Computed values

Task: estimate the PBEsol, at 300 K with vibrations result for PaHfMo2 (Fm-3m).
Answer: volume at 300 K with vibrations by PBEsol 18.70 Å³ per atom

Q: What does PBEsol, at 300 K with vibrations give for CsCl-type TlY?
A: The volume at 300 K with vibrations by PBEsol is 26.46 Å³ per atom.
As measured, TlY (Pm-3m) has a volume of 26.39 Å³/atom (diffraction).

Task: estimate the PBEsol, at 300 K with vibrations result for Zr<sub>5</sub>Si<sub>3</sub>C (P6<sub>3</sub>/mcm).
Answer: volume at 300 K with vibrations by PBEsol 16.97 Å³ per atom

Task: estimate the PBEsol, at 300 K with vibrations result for K4P3 (Cmcm).
Answer: volume at 300 K with vibrations by PBEsol 30.00 Å³ per atom
As measured, it has a volume of 29.86 Å³/atom (diffraction).

Task: estimate the PBEsol, at 300 K with vibrations result for InCdAg<sub>5</sub>Pd (P4/mmm).
Answer: volume at 300 K with vibrations by PBEsol 17.38 Å³ per atom

Task: estimate the PBEsol, at 300 K with vibrations result for YCdTlPb (Pmmm).
Answer: volume at 300 K with vibrations by PBEsol 25.49 Å³ per atom

Task: estimate the PBEsol, at 300 K with vibrations result for TiP<sub>2</sub>OS<sub>6</sub> (Fdd2).
Answer: volume at 300 K with vibrations by PBEsol 29.75 Å³ per atom

Task: estimate the PBEsol, at 300 K with vibrations result for ZrTiN2 (R-3m).
Answer: volume at 300 K with vibrations by PBEsol 10.66 Å³ per atom

Q: What does PBEsol, at 300 K with vibrations give for MoH<sub>2</sub> (P6<sub>3</sub>mc)?
A: The volume at 300 K with vibrations by PBEsol is 6.89 Å³ per atom.

Q: What does PBEsol, at 300 K with vibrations give for Ga<sub>5</sub>Au<sub>6</sub>Ca<sub>3</sub> (Immm)?
A: The volume at 300 K with vibrations by PBEsol is 19.51 Å³ per atom.

Q: What does PBEsol, at 300 K with vibrations give for Nd2BiN (P4/nmm)?
A: The volume at 300 K with vibrations by PBEsol is 25.60 Å³ per atom.